We ran HSE on MgCd2SbClI2 (space group Pm, no. 6) and found that its volume is 38.5 Å³/atom.
We ran r2SCAN-L on MgV2Ga4 (space group I4/mmm) and found that its volume is 15.5 Å³/atom.
When Sc6TeO12 (space group R-3, no. 148) is calculated with HISS, the volume is 11.2 Å³/atom.
We ran r²SCAN on karrooite (MgTi2O5) (space group Cmcm, no. 63) and found that its volume is 11.3 Å³/atom. Measurements on it find a volume of 11.37 Å³/atom (diffraction).
When MgY2Ni2 (space group Immm) (at 1.5 GPa) is calculated with r²SCAN, the volume is 19.5 Å³/atom.
We ran r2SCAN+SOC on WPt2Cu (space group P4/mmm, no. 123) (+1.5% biaxial strain in the (100) plane) and found that its volume is 14.6 Å³/atom.
We ran PET-OMAD-S (machine-learned potential) on Cs2CaCd2Se4 (space group C2/m, no. 12) and found that its volume is 30.9 Å³/atom.
When NiAu2In4 (space group R-3m, no. 166) is calculated with HSE, the volume is 21.5 Å³/atom.
When VPbO2 (space group R-3m, no. 166) (+3% uniaxial strain along [1-100]) is calculated with CHGNet 0.3.0 (machine-learned potential), the volume is 15.1 Å³/atom.
When Si (space group P21/m, no. 11) (at 2 GPa) is calculated with PET-OMAD-S (machine-learned potential), the volume is 20.1 Å³/atom. Measurements on Si (Fd-3m) at ambient pressure find a volume of 20.02 Å³/atom (300 K, diffraction).
We ran PET-OMat-S (machine-learned potential) on Cu2ZnSnS4 (space group I-4) (-1.2% biaxial strain in the (001) plane) and found that its volume is 20.2 Å³/atom. In the lab, unstrained Cu2ZnSnS4 (I-4) shows a volume of 20.02 Å³/atom (293 K, diffraction).
When Zr2Zn2GaGe (space group P-6m2, no. 187) is calculated with PET-OMAD-S (machine-learned potential), the volume is 16.7 Å³/atom.
When PF3 (space group Ama2, no. 40) (at 0.5 GPa) is calculated with rVV10, the volume is 15.9 Å³/atom.
When Au2RuBr6 (space group R-3, no. 148) is calculated with rVV10 (remark: doubtful), the volume is 26.3 Å³/atom.
We ran r²SCAN on ZrInSeS (space group R3m) and found that its volume is 24.6 Å³/atom.
We ran MACE-MPA-0 (machine-learned potential) on PtCu3 (space group Pm-3m, no. 221) and found that its volume is 13.0 Å³/atom.
We ran optB88-vdW on Cd4Cu (space group I4/mmm) and found that its volume is 19.5 Å³/atom.
We ran GGA-PBEsol on KPt2As2 (space group I4/mmm) and found that its volume is 22.1 Å³/atom.
When BaPtGe3 (space group I4mm, no. 107) is calculated with HSE, the volume is 21.5 Å³/atom. When it is measured, the volume is 21.31 Å³/atom (293 K, diffraction).
When YCuNiB2C (space group I-4m2, no. 119) is calculated with N12, the volume is 10.8 Å³/atom.
When CsPbCl3 (space group Cmcm, no. 63) is calculated with HSE, the volume is 35.1 Å³/atom. In experiments on CsPbCl3 (Pm-3m), the volume is 35.22 Å³/atom (diffraction).
When IO2F (space group Cc, no. 9) is calculated with HSE06+D3(BJ) (remark: doubtful: it relaxed to a cell whose proportions differ from the given one's by over 8%), the volume is 15.6 Å³/atom.
When Ba3SnS4O (space group R3m, no. 160) is calculated with GGA-PBEsol, the volume is 29.4 Å³/atom.
When LuWF6 (space group Fm-3m, no. 225) is calculated with SevenNet-0 (machine-learned potential), the volume is 19.1 Å³/atom.